DFT results

| crystal | space group | system | lab value | theory | remark | result |
|---|---|---|---|---|---|---|
| chromium trioxide (CrO3) | Ama2 | +3% strain along the [100] axis, no transverse cell relaxation | - | optB88-vdW | doubtful | m_h* (harmonic average over directions) 2.225 m_e |
| SnGeS4 | P-3m1 | - | - | vdW-DF-cx | - | calculated E_g 0.36 eV |
| rutile magnesium fluoride | P42/mnm | - | optical gap = 11.8 eV (single crystal) | GW (G0W0 from PBE) | - | calculated E_g^dir 11.50 eV |
| Zr2HfBa3O9 | Cmmm | (001) plane strained biaxially by -1.5% | - | PBEsol | - | maximum distance from O to its first-shell neighbors 2.106 Å; (001) out-of-plane strain 0.809 % |
| ZrHfCN | R3m | - | - | PBEsol | - | formation enthalpy -1.50 eV/atom |
| TlFe5O8 | C2/m | - | - | r²SCAN | - | highest spin moment of any atom 3.940 Bohr magnetons |
| CsNaClI | R3m | - | - | PET-OMAD-S (machine-learned potential) | - | formation enthalpy -1.67 eV/atom |
| W2Si | Ibam | - | - | PET-OMat-S (machine-learned potential) | - | volume per atom 14.7 Å^3/atom |
| InNaTe2 | I4/mcm | under an applied pressure of 1 GPa | InNaTe2 (I4/mcm) at ambient pressure: volume = 31.53 Å³/atom (diffraction) | PBEsol | - | volume per atom 28.9 Å^3/atom |
| MoW2S3Se3 | - | sheet, +2% in-plane biaxial strain | - | PBE | - | calculated E_g^dir 1.393 eV |
| ScBaO2I | Cmcm | - | - | PBEsol | - | lowest optical phonon frequency at Γ (imaginary shown as negative) 36.31 cm-1 |
| Te3O4 | Pmmm | under an applied pressure of 8 GPa | - | PBE+D3(BJ) | - | volume per atom 18.9 Å^3/atom |